Calculated properties

| Formula | Symmetry | System | Method | Remark | Result | experimental value |
|---|---|---|---|---|---|---|
| In4PBi3 | Amm2 | +0.5% uniaxial strain along [010] | MACE-MPA-0 (machine-learned potential) | - | volume 29.0 Å³ per atom | - |
| beta-quartz SiO₂ | - | ε_biax = +0.8% in the (101̄0) plane | non-SCC DFTB (tight binding) | - | volume 13.1 Å³ per atom | unstrained SiO2 (P6222): volume = 13.23 Å³/atom (diffraction) |
| rhombohedral WS₂ | - | - | GFN1-xTB (tight binding) | doubtful: it relaxed to a cell whose proportions differ from the given one's by over 8% | elastic constant C33 75.85 GPa; elastic constant C44 14.44 GPa | - |
| tetragonal LaYAl₂O₆ | P4/mmm | - | r2SCAN+D3(BJ)-ATM | - | formation energy -3.61 eV atom⁻¹ | - |